Crystal  Symmetry  experimental value  Functional  Atomic volume [Å³/atom]
Rb8Pt2As3P  Cm  -  GGA-PBEsol  38.3
monoclinic BaSnOsO$_6$  C2  -  GGA-PBEsol  15.6
Zr3TaW8  P3m1  -  r²SCAN  18.2
Zn3Ga5  R-3m  -  DFT-LDA  16.1
NiAu2Ag3Pd6In3  Cm  -  MACE-MPA-0 (machine-learned potential)  17.4
tetragonal AgCu$_7$  P4/mmm  -  r²SCAN  12.2
Ni8SnAs2  P-1  -  r²SCAN  12.2
cubic RhZnSb  F$\bar{4}$3m  -  GGA-PBEsol  18.4
rhombohedral ordered Zn$_{0.5}$Cd$_{0.5}$GeO$_3$  R3  -  SevenNet-l3i5+D3(BJ) (machine-learned potential)  10.3
orthorhombic Cs$_2$CaCl$_2$IBr  Cmcm  -  PET-OMAD-S (machine-learned potential)  37.8
orthorhombic MoVSe$_4$  Pmma  -  r²SCAN+D3(BJ)  20.1
FeCo2PdB4  P-1  -  HSE  8.1
cubic Nb$_4$Ru$_8$LiIn$_3$  Pm$\bar{3}$m  -  r²SCAN  15.6
monoclinic CsKSnF$_6$  C2  -  HSE  23.3
rhombohedral Ba$_2$AgO$_2$F  R$\bar{3}$m  -  r²SCAN  22.6
rhombohedral K$_3$YCl$_6$  R$\bar{3}$  -  TM  31.6
monoclinic ordered SbGaS$_{0.5}$Te$_{1.5}$Se  Cm  -  r²SCAN+D3(BJ)  27.1
MoSeTe  Pnnm  -  rVV10  24.0
orthorhombic Ag$_2$ZnZrSe$_4$  Fmm2  -  GGA-PBEsol  25.5
monoclinic CO$_2$ (carbon dioxide)  C2  CO2 (Pa-3): volume = 14.82 Å³/atom (150 K, diffraction)  HSE  9.1
MgHg₂STeSe  P1, no. 1  -  HISS  28.6
orthorhombic PbHg$_3$Se$_4$  Pmn2$_1$  -  r²SCAN  32.0
orthorhombic Rh$_{21}$Ni$_2$Pt  Immm  -  r²SCAN  13.6
orthorhombic La$_2$AgAs  Cmcm  -  GGA-PBEsol  28.9